Simulation summary

Crystal; Symmetry; System; Theory; Remark; Result; expt.
RuAs₄; C222₁; -; LDA; -; computed VBM–CBM gap 0.21 eV; -
Nb₅Ir₇; Pmm2; +3.6% biaxial strain in the (001) plane, other dimensions held; PBEsol; -; "density of states within about 0.4 eV of the Fermi energy 0.891 states/eV per atom; elastic strain energy 73.63 meV/atom; mean in-plane stress σ∥ (positive = tensile) 19.57 GPa"; -
TaNiCo4; F-43m; on the lattice of TaIrCo4; HSE06; doubtful: the cells may be in different spin or electronic states, so their differences needn't come from the stated change; net spin moment 1.17 μB/atom; -
UNi5; F-43m; +2% biaxial strain in the (001) plane; MACE-MPA-0 (machine-learned potential); -; average volume per atom 13.3 Å^3/atom; -
HgMoO₄; P2/c; -; PBEsol; -; formation energy -1.48 eV atom⁻¹; -
Ga₅Al₃Te₃Se₅; P3m1; at 2 GPa; M06-SX; -; computed lowest direct band-gap energy E_dir 1.611 eV; -
fluorite-type MgF₂; Fm3̄m; -; rVV10; -; Hill-averaged Poisson ratio 0.351; MgF2 (P42/mnm): Poisson's ratio 0.28 (298 K)
CaNiSi₂; P6₃/mmc; +1% uniaxial strain along [0001]; r2SCAN+rVV10; -; "density of states within about 0.2 eV of the Fermi energy 0.294 states/eV per atom; elastic strain energy 0.557 meV/atom; stress along the uniaxial loading direction (positive for tension) 1.045 GPa"; -
Na₂CuCl₃; I4/mmm; -; PBEsol; without LO-TO splitting; highest optical phonon frequency at Γ 268 1/cm; -
HgGaBr₄; P1̄; +1.5% biaxial strain in the (001) plane; HSE06+D3; -; "longest Br–neighbour distance in the first coordination sphere 2.629 Å; (001) out-of-plane strain -0.698 %"; -
BaSrAgSb; F4̄3m; -; AM05; doubtful: the gap is so narrow that the bands may be crossed or inverted; computed VBM–CBM gap 0.11 eV; -
LiAs₃O₈; C2/m; -; DD-r2SCANH; -; computed VBM–CBM gap 4.43 eV; -
GeS; P2₁/m; -; r2SCAN+rVV10; -; average volume per atom 21.4 Å^3/atom; GeS (Pnma): volume 20.48 Å³/atom (diffraction)
KBaHgSb; P4̄3m; -; r2SCAN; -; average volume per atom 36.5 Å^3/atom; -
Ga₈TeSe₄S₃; P3m1; -0.8% biaxial strain in the (0001) plane; PET-OMAD-S+D3(BJ) (machine-learned potential); -; average volume per atom 22.2 Å^3/atom; -
In₃AlP₂Sb₂; Amm2; +2% uniaxial strain along [100], other dimensions held; PET-OMAD-S (machine-learned potential); -; "elastic strain energy 3.205 meV/atom; stress along the uniaxial loading direction (positive for tension) 1.780 GPa"; -
C14H30Cl2N4O8; P1; -; PBEsol+D3(BJ); -; computed lowest direct band-gap energy E_dir 4.905 eV; -
AgBC4N4; P-43m; at 6 GPa; WC; -; average volume per atom 16.7 Å^3/atom; -
Y2TiCu6; P6/mmm; -; PBEsol+DMFT; -; "largest long-lived d-shell local moment in the paramagnetic state 0.499 μB; largest instantaneous d-electron local moment 1.728 μB; quasiparticle mass renormalisation 1.174"; -
NaOH; R3m; -; SevenNet-l3i5 (machine-learned potential); -; average volume per atom 10.6 Å^3/atom; NaOH (P21/m): volume 10.98 Å³/atom (diffraction)
Ag₁₂Ga₃Sn; P4/mmm; -; PET-OMat-S (machine-learned potential); -; formation energy -0.01 eV atom⁻¹; -
K2PdSe2; Cmc21; on the lattice of K2PdS2; HSE06; -; computed VBM–CBM gap 2.15 eV; -
Hf₄Zn₂Cd₅; P2/m; -; SevenNet-l3i5 (machine-learned potential); -; average volume per atom 20.3 Å^3/atom; -
Mg₂SnSiN₄; I4̄; -; PET-OMat-S (machine-learned potential); -; average volume per atom 12.5 Å^3/atom; -
HfRu₅Si₄; P4/mmm; -; HISS; -; average volume per atom 12.9 Å^3/atom; -
BaLa5O8; I-4; -; LDA; -; density of states within about 0.4 eV of the Fermi energy 0.498 states/eV per atom; -
ZrPt₂Se₆; C2/m; -; HSE06; doubtful: it includes the strain energy of another functional's geometry; formation energy -0.80 eV atom⁻¹; -
Zr₄NiGaN₂; P6̄m2; on the lattice of Ti4NiGaN2; PBEsol+DMFT; -; "largest long-lived d-shell local moment in the paramagnetic state 0.045 μB; largest instantaneous d-electron local moment 1.006 μB; quasiparticle mass renormalisation 1.034"; -
PtC; R3̄m; on the lattice of PtB; r2SCAN+rVV10; -; "density of states within about 0.2 eV of the Fermi energy 0.367 states/eV per atom; average vF 5.669 10⁵ m/s"; -
Si₅C₂Ge₃; R3m; +2.25% shear strain between [11-20] and [1-100]; GFN1-xTB (tight binding); -; density of states within about 0.2 eV of the Fermi energy 0.110 states/eV per atom; -
GdSiO; R3̄m; -; SCAN0; -; highest spin magnetic moment among all atomic sites 6.877 μB; -
Fe₂Si; P3̄m1; spins ferromagnetic; PBEsol; -; net spin moment 0.67 μB/atom; -